monoclinic HfO₂ (P2₁/c), (001) surface plane, 10.3 Å film | r2SCAN+rVV10 (remark: doubtful: it includes the strain energy of another functional's geometry) | surface energy 1.98 J/m²
tungsten sulfide WS₂ (P6₃/mmc), atomically thin sheet, 3 layers | HSE06 | electron affinity 3.82 eV; vs expt.: WS2 (R3m): electron affinity 3.62 eV (film, 1 layer, inverse photoemission with UPS)
B8 AlAs | PBEsol | formation energy -0.26 eV per atom; vs expt.: AlAs (F-43m): formation enthalpy -27.8 kcal/mol, or -0.603 eV/atom (298 K)
HfTiSiGeTe8, sheet | PBE (remark: doubtful) | ionization energy 4.66 eV
2H-WTe₂ | LDA | computed smallest direct gap 0.969 eV
magnesium tin oxide MgSn₃O₄ (I4mm), atomically thin sheet, 2 layers | PBE+D3(BJ) (remark: doubtful) | ionization energy 4.17 eV
diamond-cubic Ge (Fd-3m), (111) surface plane, 13.3 Å film, hydrogen-capped | PBE | electron affinity 4.21 eV
Ir-In-Ga compound Ir₄In₅Ga₃ (P-43m) | r2SCAN | lattice constant a 6.190 Å